Q: What does HSE12s give for Al4Cu2NbW [#21] (C222 ordering)?
A: The electronic DOS in a window of about ±0.4 eV centered on the Fermi energy is 0.427 states/eV per atom.

Q: What does hybrid DFT (HSE06) give for AlGaLa4Os4 [#5]?
A: The electronic DOS in a window of about ±0.2 eV centered on the Fermi energy is 0.655 states/eV per atom.

Task: estimate the rVV10 result for C6H11NO2 [#33] (6 GPa).
Answer: volume 6.6 Å³ per atom

Task: estimate the RPA@r²SCAN result for Ru4Ti3V [#123] (remark: doubtful: it includes the strain energy of another functional's geometry).
Answer: formation energy from the elements -0.63 eV atom⁻¹

Q: What does rVV10 give for C6H6F8O6 [#15] (2 GPa)?
A: The maximum first-shell C–neighbour separation r_max is 1.381 Å and the relative volume change is -9.710 %.

Task: estimate the DFT-PBEsol result for MgZnHg4S2Se4 [Cm].
Answer: formation energy from the elements -0.46 eV atom⁻¹

Task: estimate the BEEF-vdW result for Ta3Au5 [P4/mmm].
Answer: volume 18.1 Å³ per atom

Q: What does DFT-PBEsol give for AuCd2SnBi [P3m1]?
A: The volume is 25.6 Å³ per atom.

In experiments on In2Si2O7 (C2/m), the volume is 11.89 Å³/atom (300 K, diffraction).
Q: What does DFT-PBEsol give for In2Si2O7 [Fd-3m]?
A: The volume is 9.6 Å³ per atom.

Task: estimate the r²SCAN+rVV10+SOC result for CRuY2Zn [#123] (+2% (100) biaxial strain).
Answer: electronic DOS in a window of about ±0.2 eV centered on the Fermi energy 0.275 states/eV per atom

Task: estimate the DFT-PBEsol result for Ca2Ge3MgPt4 [#115] (-2% (110) biaxial strain) (remark: doubtful).
Answer: elastic strain energy -0.359 meV atom⁻¹

Task: estimate the DFT (r2SCAN) result for Be3Cd3SeTe5 [#156].
Answer: formation energy from the elements -0.48 eV atom⁻¹